Calculated properties

When orthorhombic Ga3Sr2 (Fdd2) is calculated with r2SCAN meta-GGA, the density of states within about 0.2 eV of the Fermi level is 0.536 states/eV per atom. We ran HSE06 hybrid DFT on a (100)-oriented surface of orthorhombic ordered Cd0.8Hg0.2Se0.2Te0.8 (Imm2) (9.1 Å film) and found that its ionization energy is 5.80 eV. When a Zr substitutional on Bi (site 1 of 3) in monoclinic Bi3SbSc2Te9 (Cm) (11.1% Zr) is calculated with mBEEF, the net spin moment of the cell is 1 μB and the largest spin moment on one atom is 0.588 μB. When Nb2WMo (F-43m) is calculated with DFT (PBEsol), the volume is 16.3 Å³/atom. When a (001)-oriented surface of orthorhombic BiMg6Sn5 (Immm) (7.2 Å film) is calculated with r²SCAN+D3(BJ), the surface energy is 0.66 J/m2. We ran HSE06 hybrid DFT on neutral C on the N site (site 1 of 2) in trigonal Al2C3N3Zr8 (P-3m1) (48-atom cell) and found that its density of states within about 0.4 eV of the Fermi level is 0.220 states/eV per atom. We ran HSE06 hybrid DFT on the (110) surface of YbAu2 (I4/mmm) (12.9 Å film) and found that its calculated band gap is 0.00 eV. When a Hg substitutional on Zn in hexagonal Cd2S3Zn (P6_3mc) (1 in 6) is calculated with r2SCAN meta-GGA, the calculated widest gap near the Fermi level is 1.568 eV and the calculated gap between filled and empty levels is 1.568 eV. When neutral Ca on the Y site in rhombohedral CaSSeY (R3m) (28-atom cell) is calculated with DFT (PBEsol), the density of states within about 0.4 eV of the Fermi level is 0.321 states/eV per atom. We ran r2SCAN meta-GGA on tetragonal Hf5Zn (P4/mmm) and found that its energy of formation is -0.05 eV/atom. We ran HSE06 hybrid DFT on a Zr substitutional on Ti in cubic Ba2FeO6Ti (Fm-3m) (1 in 4) (remark: doubtful: it includes the strain energy of another functional's geometry) and found that its substitution energy is -1.28 eV. We ran r²SCAN+rVV10 on MgPb2S3 (Immm) (remark: doubtful) and found that its hole mass (harmonic mean over directions) is 0.415 m_e. When monoclinic NiPt2Zr3 (P2_1/m) is calculated with DFT (PBEsol), the density is 11.18 g/cm³, the mean distance to the nearest neighbour is 2.719 Å, the lattice constant a is 5.347 Å, the lattice constant b is 4.239 Å, the lattice constant c is 9.540 Å and the β of the conventional cell is 96.73 °. When a sheet of AuTlBr4 (C2/m) (4 layers) is calculated with DFT-LDA, the ionization energy is 6.81 eV. In the lab, MoSe1.8Te0.2 (alloy, P63/mmc) shows an optical gap of 1.49 eV (1 layer, photoluminescence peak). We ran HSE06+D3(BJ) on a two-dimensional crystal of monoclinic ordered MoSe1.8Te0.2 (Cm) (2 layers) and found that its calculated band gap is 1.61 eV. When the (110) surface of CsClF (I4/mmm) (6.0 Å film) is calculated with HSE06 hybrid DFT, the calculated smallest direct gap is 4.979 eV. When a (001)-oriented surface of monoclinic CuInY4 (P2_1/m) (8.4 Å film) is calculated with HSE06 hybrid DFT, the calculated band gap is 0.00 eV. We ran r2SCAN meta-GGA on cubic B3Ba4N6Sr (Im-3m) and found that its density of states within about 0.4 eV of the Fermi level is 0.468 states/eV per atom. We ran PBEsol+DMFT on Pd (Fm-3m) and found that its largest lasting moment of a d shell in the paramagnet is 0.134 μB, its largest instantaneous moment of a d shell is 0.735 μB and its mass enhancement of the quasiparticles is 1.293. When a Ti substitutional on vanadium (site 2 of 2) in hexagonal AuC2SV4 (P-6m2) (1 in 16) is calculated with PET-OMat-S (machine-learned potential), the substitution energy is -0.73 eV. When a (110)-oriented surface of tetragonal Pd5TaZn4 (P4/mmm) (8.0 Å film) is calculated with DFT (PBEsol), the calculated band gap is 0.00 eV. We ran r²SCAN+rVV10 on MnB2TiO6 (R-3) and found that its largest spin moment on one atom is 4.384 μB. We ran MS-PBEl on a neutral vacant Al site (next to 6 Al, 2 Co and 6 Ru) in orthorhombic Al2CoRu (Pmm2) (24-atom cell, from the pure elements) (remark: doubtful: it includes the strain energy of another functional's geometry) and found that its defect formation energy is 4.69 eV. When an Al substitutional on Si (next to 1 Mo, 5 Si and 4 W) in orthorhombic ordered W0.75Mo0.25Si2 (Cmmm) (1 in 16) is calculated with r2SCAN meta-GGA, the lattice constant a is 6.420 Å, the lattice constant b is 15.72 Å, the lattice constant c is 3.212 Å, the mean distance from the doped site to its 10 nearest neighbours is 2.633 Å and the change in volume per atom is 0.607 %. When a Si substitutional on Fe in D019 Fe3Ga (1 in 18) is calculated with r2SCAN meta-GGA, the substitution energy is 0.14 eV. When orthorhombic Ag3Co2Cu4In (Amm2) is calculated with r2SCAN meta-GGA, the energy of formation is 0.12 eV/atom. When monoclinic Mo5Ta11 (Pm) is calculated with HSE06 hybrid DFT, the density of states within about 0.4 eV of the Fermi level is 0.858 states/eV per atom. When a (110)-oriented surface of tetragonal AgAu3Sc2 (P4mm) (5.0 Å film) is calculated with DFT (PBEsol), the density of states within about 0.2 eV of the Fermi level is 0.853 states/eV per atom. When a Ni substitutional on As in orthorhombic AsSc4Te3 (Cmmm) (1 in 4) is calculated with HSE06 hybrid DFT, the substitution energy is 2.22 eV. We ran r2SCAN meta-GGA on a (010)-oriented surface of monoclinic Ag2GeHgSe3Te (Cm) (12.6 Å film) and found that its electron affinity is 4.96 eV. We ran DFT (PBEsol) on the (100) surface of D022 NbAl3 (I4/mmm) (7.6 Å film) and found that its surface energy is 2.21 J/m2. In experiments on Pb3O4 (P42/mbc), the volume is 18.20 Å³/atom (293 K, diffraction). When Pb3O4 (Pbam) is calculated with SevenNet-l3i5 (machine-learned potential), the volume is 17.8 Å³/atom.